Calculated properties

Calculations on tetragonal Ti₂Au (I4/mmm) with PBEsol (remark: without LO-TO splitting) yield a maximum zone-center phonon frequency (no LO-TO splitting) of 308 cm⁻¹.
With PBEsol, we obtain for orthorhombic Fe₂NiPd (Cmmm) (using the Fe₂PtPd cell parameters) a wavenumber of the lowest-lying optical phonon at the Brillouin zone centre (negative if imaginary) of 97.92 cm⁻¹.
With PBEsol, we obtain for Ba2Cu3AgO4 (C2/m) (+1% uniaxial strain along [010]) a wavenumber of the lowest-lying optical phonon at the Brillouin zone centre (negative if imaginary) of 28.32 cm⁻¹, a mean high-frequency relative permittivity of 6.242 and a direction-averaged n(0) of 2.498.
With LDA, we obtain for tetragonal CsCuC₂ (P4/mmm) a wavenumber of the lowest-lying optical phonon at the Brillouin zone centre (negative if imaginary) of 13.14 cm⁻¹.
Experiment gives Ca3SnO (Pm-3m) a volume of 22.59 Å³/atom (diffraction). Calculations on antiperovskite Ca₃SnO with HSE06 yield a mean atomic volume of 22.5 A^3/atom.
With r2SCAN, we obtain for trigonal CaAl₂C₂ (P3̄m1) an a-axis length of 3.461 Å, a length of lattice vector c of 6.256 Å, a mass per unit volume of 3.022 g/cm^3, a mean nearest-neighbour (NN) spacing of 2.182 Å, a minimum first-shell distance around Ca of 2.698 Å and a distance from calcium to the furthest atom in its first coordination sphere of 3.037 Å.
Calculations on rhombohedral Zr₂GaN (R3m) with PBEsol (remark: without LO-TO splitting) yield a maximum zone-center phonon frequency (no LO-TO splitting) of 530 cm⁻¹.
Calculations on monoclinic ordered BBr₀.₅I₂.₅ (Pm) (under 4 GPa) with B1WC yield a theoretical band-gap energy of 3.11 eV.
As measured, unstrained VB2 (P6/mmm) has a band gap of 0 eV (a metal, no gap). Calculations on hexagonal VB₂ (+1.5% uniaxial deformation along [0001]) with N12 yield a theoretical band-gap energy of 0.00 eV.
With PBEsol+DMFT, we obtain for HfNb3C2N2 (P3m1) a largest screened d-shell local moment in the paramagnetic phase of 0.134 μ_B, a largest instantaneous d-shell magnetic moment of 1.645 μ_B and a quasi-particle mass in units of the bare band mass of 1.112.
Calculations on tetragonal Rb₂KTcO₄ (I4̄) with r2SCAN+D3(BJ) yield a formation energy from the elements of -1.73 eV/atom.
With vdW-DF-C09, we obtain for PtCoO2 (R-3m) a wavenumber of the lowest-lying optical phonon at the Brillouin zone centre (negative if imaginary) of 156.5 cm⁻¹.
With LDA, we obtain for trigonal ordered GaAs₀.₅Sb₀.₅ (P3m1) (+1.2% uniaxial deformation along [112̄0]) a strain energy per atom of 0.981 meV atom⁻¹ and a uniaxial stress (tension positive) of 1.099 GPa.
Calculations on cubic perovskite BaMoO₃ (Pm3̄m) (under biaxial strain of +1.2% in the (001) plane) with r2SCAN yield a density of states within about 0.2 eV of the Fermi energy of 0.393 states/eV per atom, a strain energy per atom of 3.382 meV atom⁻¹ and an average in-plane stress (tensile positive) of 3.731 GPa.
With r2SCAN, we obtain for YScCdAg (P4mm) (remark: doubtful) a 300 K lattice-scattering resistivity in the basal plane of 30.11 μΩ-cm, an electron-phonon coupling strength λ of 0.435 and a 300 K electron mean free path of 3.928 nm.
Experiment gives Si0.5Ge0.5 (diamond-type random alloy, Fd-3m) a highest zone-centre phonon of 490 cm⁻¹ (film, 300 K, Raman scattering). Calculations on hexagonal ordered Si₀.₅Ge₀.₅ (P6₃mc) (under biaxial strain of +1% in the (101̄0) plane) with Tersoff (force field) (remark: without LO-TO splitting) yield a maximum zone-center phonon frequency (no LO-TO splitting) of 443 cm⁻¹.
With SCAN+rVV10, we obtain for Ga3B2NAs4 (R3m) a density of states within about 0.2 eV of the Fermi energy of 0.059 states/eV per atom.
In experiments on ZnO (adamantine, P63mc), the band gap is 3.3 eV (300 K). Calculations on hexagonal ZnO (P6₃mc) with TASK yield a theoretical minimum vertical band gap of 2.049 eV.
Calculations on tetragonal CuAgSn (P4/nmm) (using the CuInSn cell parameters) with PBEsol yield a theoretical band-gap energy of 0.00 eV.
Calculations on hexagonal ScAl₂N₃ (P6̄m2) (-0.75% uniaxial deformation along [11̄00]) with r2SCAN yield a theoretical minimum vertical band gap of 3.071 eV.
With r2SCAN, we obtain for cubic CaScZn₄ (F4̄3m) an electron-phonon coupling strength λ of 0.353 and a 300 K electron mean free path of 7.458 nm.
With LDA, we obtain for monoclinic MgCu₂SnTe₃Se (Cm) (remark: doubtful: it includes the strain energy of another functional's geometry) a formation energy from the elements of -0.30 eV/atom.
With r2SCAN, we obtain for orthorhombic Ga₂AlBP₄ (Amm2) (-4.5% uniaxial deformation along [010]) an a-axis length of 3.708 Å, a unit cell dimension b of 7.106 Å, a length of lattice vector c of 10.71 Å, a mass per unit volume of 3.545 g/cm^3, a mean nearest-neighbour (NN) spacing of 2.158 Å and a minimum first-shell distance around Ga of 2.256 Å.
With PBEsol, we obtain for orthorhombic GeS₂ (Fdd2) a static dielectric constant κ of 7.0.
Calculations on orthorhombic V₉Ti₂Re (Cmmm) (under biaxial strain of +2% in the (010) plane) with r2SCAN yield a density of states within about 0.4 eV of the Fermi energy of 1.447 states/eV per atom, a strain energy per atom of 6.699 meV atom⁻¹ and an average in-plane stress (tensile positive) of 3.360 GPa.
With rSCAN, we obtain for SrLa (P-6m2) (on the lattice of CaLa) a theoretical band-gap energy of 0.00 eV.
Calculations on rhombohedral BaPdLiGa (R3m) with HSE06 yield a mean atomic volume of 24.8 A^3/atom.
Calculations on tetragonal LiClF (I4/mmm) with r2SCAN yield a mean atomic volume of 14.7 A^3/atom.
With Stillinger-Weber (force field), we obtain for Cd3Zn2Se2Te3 (Imm2) (-2% biaxial strain in the (010) plane) a strain energy per atom of 6.361 meV atom⁻¹ and an average in-plane stress (tensile positive) of -1.777 GPa.
With PBEsol, we obtain for tetragonal IrIn₆ (P4/mmm) (under biaxial strain of -1.5% in the (110) plane) a mean atomic volume of 23.3 A^3/atom.
With r2SCAN+SOC, we obtain for hexagonal Al (P6/mmm) a density of states within about 0.2 eV of the Fermi energy of 0.385 states/eV per atom.
With r2SCAN, we obtain for Ti4Pt4Ge3Si (Pmm2) (remark: doubtful) an effective mass of electrons of 0.58 m₀.